Computed values

crystal  space group  system  method  theoretical Eg [eV]  expt.
Al2YInN4  P3m1, trigonal  -  PBE0@PBE  3.12  -
α-MgCl2  R-3m, rhombohedral  two-dimensional (2D) nanosheet, thickness 1 layer  r2SCAN+D3(BJ)  7.09  bulk MgCl2 (R-3m): band gap 7.5 eV (estimated from Cl K X-ray emission and absorption spectra)